titanite-type CaAlSiO<sub>4</sub>F / r2SCANh / volume 10.7 Å³/atom; vs experiment: volume = 10.75 Å³/atom (diffraction)
MgAuF<sub>5</sub> [P-1] / DFT-r2SCAN / volume 13.6 Å³/atom
Sc<sub>5</sub>GeTe<sub>4</sub> [R-3m] / r2SCAN+rVV10 / volume 24.4 Å³/atom
Ba4SiBr4 [C2/m] / DFT-HSE06 / volume 44.4 Å³/atom
RbNaSnTe<sub>5</sub> [I4/mcm] / r2SCAN+rVV10 / volume 33.4 Å³/atom
double perovskite tricalcium tungstate / HSEsol / volume 12.5 Å³/atom; vs experiment: volume = 12.91 Å³/atom (diffraction)
Zn<sub>5</sub>O<sub>2</sub>(AsO<sub>4</sub>)<sub>2</sub> [P-1] / r2SCAN+U / volume 11.9 Å³/atom
SrPdSnSb [Cmcm] / r2SCAN+rVV10 / volume 26.1 Å³/atom
Nb<sub>3</sub>Mo<sub>3</sub>Al<sub>2</sub> [R32] / revTPSS / volume 16.0 Å³/atom
AgCd<sub>2</sub>AlS<sub>4</sub> [I-4] / DFT-r2SCAN / volume 23.2 Å³/atom
Bi<sub>6</sub>WO<sub>12</sub> [R-3] / DFT-HSE06 / volume 15.7 Å³/atom
huntite-type YGa3(BO3)4 [R32] / DFT-r2SCAN / volume 9.6 Å³/atom